DFT results

Within HSE06, Ag2Au2SnPbO4 (C2) (+1% biaxial strain in the (001) plane) is found to have a calculated smallest direct gap of 1.875 eV.
Mg1 S3 Te2 Zn4 (#44) was studied in RS-DDH, where its calculated smallest direct gap equals 2.261 eV.
Cd1 Mg2 O5 Zn2 (#166) (uniaxial strain ε = -0.75% along [1-100]) was studied in GGA-PBEsol, where its calculated smallest direct gap equals 1.423 eV.
trigonal Se (#152) ([0001], [1-100] shear strain component = +2.25%) was studied in QSGW, where its calculated smallest direct gap equals 2.063 eV. In the lab, unstrained Se (P3221) shows a smallest direct gap of 1.95 eV (at an unstated temperature).